Computed values

(100) monoclinic gallium oxide surface, film 18.2 angstroms in thickness by SCAN → CBM depth below vacuum 4.94 eV; vs experiment: electron affinity 4 eV (single crystal, (100) face, photoemission spectroscopy)
W4S3O5, ultrathin sheet by DFT-r2SCAN (remark: doubtful) → CBM depth below vacuum 3.95 eV